{"formula": "orthorhombic cadmium zinc oxide Cd2ZnO3", "sg": "Imm2", "xc": "r²SCAN", "remark": "doubtful: the gap is so narrow that the bands may be inverted", "effective mass of electrons [m₀]": 0.06}
{"formula": "Hf2SSe3", "sg": "P3m1", "case": "+2% biaxial strain in the (0001) plane", "xc": "PBE+D3(BJ)", "cell parameter a [Å]": 3.760, "unit-cell parameter c [Å]": 11.90, "mass per unit volume [g/cm3]": 7.133, "mean NN distance [Å]": 2.638, "shortest center-to-vertex distance in the S coordination polyhedron [Å]": 2.556, "first-shell S bond distance (max.) [Å]": 2.556}
{"formula": "Pb3TiF10", "sg": "Pmmm", "xc": "GLLB-SC", "hole conductivity effective mass (directional harmonic mean) [m₀]": 2.154}
{"formula": "trigonal hafnium titanium vanadium nitride HfTiVN3", "sg": "P3m1", "xc": "TPSS", "electronic DOS in a window of about ±0.4 eV centered on the Fermi energy [states/eV per atom]": 0.523}
{"formula": "Ge4SSeTe2", "sg": "Pm", "xc": "rev-vdW-DF2", "E_form [eV atom⁻¹]": -0.2}
{"formula": "matlockite-type BaFI", "sg": "P4/nmm", "xc": "GGA-PBE", "computed bandgap energy [eV]": 4.1}
{"formula": "monoclinic ordered MoSe0.75Te1.25", "sg": "Pm", "case": "-2% biaxial strain in the (001) plane", "xc": "rev-vdW-DF2", "remark": "doubtful", "hole conductivity effective mass (directional harmonic mean) [m₀]": 0.820, "E(ε) − E(0) [meV atom⁻¹]": 10.68}
{"formula": "indium telluride InTe", "case": "two-dimensional structure", "xc": "r2SCAN+rVV10", "valence band maximum below the vacuum level [eV]": 5.7}
{"formula": "MoP", "sg": "P-6m2", "xc": "optB88-vdW", "average volume per atom [Å3/atom]": 15, "experiment": "volume 14.35 Å³/atom (diffraction)"}
{"formula": "YScN2", "sg": "P4/mmm", "xc": "GGA-PBE", "average volume per atom [Å3/atom]": 13}
{"formula": "epsilon-FeSi", "xc": "GGA-PBE", "average volume per atom [Å3/atom]": 11}
{"formula": "orthorhombic Hf1 O8 Si1 Sn2", "sg": "Cmmm", "case": "+3% biaxial strain in the (001) plane", "xc": "HSE06@PBE", "computed bandgap energy [eV]": 3.7}
{"formula": "ZrSn2GeSi2N8", "sg": "Pm", "case": "-4.5% uniaxial strain along [001]", "xc": "LDA", "average volume per atom [Å3/atom]": 13}
{"formula": "orthorhombic Al1 As2 Ga3 N2", "sg": "Cmm2", "xc": "PET-MAD-S 1.6 (machine-learned potential)", "average volume per atom [Å3/atom]": 16}
{"formula": "orthorhombic barium manganese fluoride Ba2MnF6", "sg": "Cmce", "xc": "r²SCAN", "largest local magnetic moment (spin contribution) [Bohr magnetons]": 4.600}
{"formula": "ilmenite-type MgSiO3", "xc": "HSE06+D3(BJ)", "computed bandgap energy [eV]": 8.0, "experiment": "MgSiO3 (enstatite, Pbca): band gap 8.8 eV (300 K, normal-incidence specular reflectance)"}
{"formula": "cubic Si1 Ti1", "sg": "Fm-3m", "case": "-1% biaxial strain in the (001) plane", "xc": "LDA", "average volume per atom [Å3/atom]": 15}
{"formula": "tetragonal niobium phosphide NbP", "sg": "I4_1md", "case": "+1.5% biaxial strain in the (100) plane", "xc": "PET-MAD-S 1.6 (machine-learned potential)", "average volume per atom [Å3/atom]": 16}
{"formula": "orthorhombic cadmium manganese zinc telluride CdMnZnTe3", "sg": "Imm2", "xc": "GGA-PBEsol", "cell parameter a [Å]": 4.424, "unit-cell edge length b [Å]": 4.434, "unit-cell parameter c [Å]": 18.81, "mass per unit volume [g/cm3]": 5.541, "mean NN distance [Å]": 2.687}
{"formula": "Sr4Fe4O11", "sg": "Cmmm", "case": "-3% uniaxial strain along [001]", "xc": "GGA-PBEsol", "average volume per atom [Å3/atom]": 11, "experiment": "unstrained Sr4Fe4O11 (Cmmm): volume 12.17 Å³/atom (diffraction)"}
{"formula": "Ti3VSi4", "sg": "Pm", "case": "at 15 GPa", "xc": "GGA-PBE", "computed bandgap energy [eV]": 0.0}
{"formula": "cubic lithium iodide LiI", "sg": "Fm-3m", "xc": "PET-MAD-S 1.6 (machine-learned potential)", "GH [GPa]": 15.06, "Young's modulus (Voigt–Reuss–Hill average) [GPa]": 36.48, "elastic modulus C11 [GPa]": 38.22, "elastic modulus C12 [GPa]": 12.48, "elastic modulus C44 [GPa]": 16.73, "ν_VRH": 0.211, "experiment": "shear modulus 10.89 GPa (rock salt, single crystal, 295 K, Hill average of single-crystal constants, ultrasonic pulse), Young's modulus 27.45 GPa (NaCl structure, polycrystal, 298 K, Voigt-Reuss-Hill average of single-crystal constants, from single-crystal elastic constants), C11 28.5 GPa (300 K), C12 14.21 GPa (NaCl structure, single crystal, 298 K, adiabatic, ultrasonic), C44 13.5 GPa (single crystal, 298 K), Poisson's ratio 0.262 (NaCl structure, polycrystal, 298 K, Voigt-Reuss-Hill average of single-crystal constants, from single-crystal elastic constants)"}
{"formula": "orthorhombic barium strontium tin oxide Ba2SrSn3O9", "sg": "Cmmm", "xc": "GGA-PBE", "remark": "doubtful: it includes the strain energy of another functional's geometry", "E_form [eV atom⁻¹]": -2.1}
{"formula": "monoclinic Ga1 O7 Sc1 Si2", "sg": "C2", "xc": "r²SCAN", "lowest zone-center optical phonon frequency (negative if imaginary) [1/cm]": 150.0}
{"formula": "antifluorite Mg2Si", "xc": "r²SCAN", "GH [GPa]": 51.28, "Young's modulus (Voigt–Reuss–Hill average) [GPa]": 119.0, "elastic modulus C11 [GPa]": 128.6, "elastic modulus C12 [GPa]": 23.38, "elastic modulus C44 [GPa]": 50.41, "experiment": "shear modulus 47.6 GPa (single crystal, isotropic average of measured single-crystal elastic constants), Young's modulus 117.7 GPa, C11 121 GPa (300 K), C12 22 GPa (300 K), C44 46.4 GPa (300 K)"}
{"formula": "rhombohedral ordered Hg0.5Zn0.5Te", "sg": "R3m", "case": "on the lattice of CdZnTe2", "xc": "PET-MAD-S 1.6 (machine-learned potential)", "GH [GPa]": 17.57, "Young's modulus (Voigt–Reuss–Hill average) [GPa]": 46.44, "elastic modulus C11 [GPa]": 68.10, "elastic modulus C12 [GPa]": 29.97, "elastic modulus C13 [GPa]": 28.35, "elastic modulus C33 [GPa]": 83.06}
{"formula": "SrHfC3N6", "sg": "R3", "case": "+1.5% shear strain between [0001] and [1-100]", "xc": "GGA-PBEsol", "mean NN distance [Å]": 1.435, "shortest center-to-vertex distance in the N coordination polyhedron [Å]": 1.226, "first-shell N bond distance (max.) [Å]": 1.232}
{"formula": "tetragonal lead niobium tin oxide Pb2NbSnO6", "sg": "P4/mmm", "xc": "GGA-PBE", "E_form [eV atom⁻¹]": -1.6}
{"formula": "rhombohedral Li2 O6 Sb1 Ta1", "sg": "R-3", "xc": "GGA-PBE", "computed minimum direct band gap [eV]": 3.269}
{"formula": "orthorhombic ordered Hf0.5Ti0.5O2", "sg": "Pmc2_1", "case": "+1.5% biaxial strain in the (100) plane", "xc": "GGA-PBEsol", "average volume per atom [Å3/atom]": 19}
{"formula": "rutile SnO2", "case": "+0.5% biaxial strain in the (001) plane", "xc": "LAK", "computed bandgap energy [eV]": 1.6, "experiment": "unstrained SnO2 (tetragonal, P42/mnm): band gap 3.6 eV"}
{"formula": "C", "sg": "R-3m", "case": "+2% biaxial strain in the (0001) plane", "xc": "LDA", "lowest zone-center optical phonon frequency (negative if imaginary) [1/cm]": 16.34}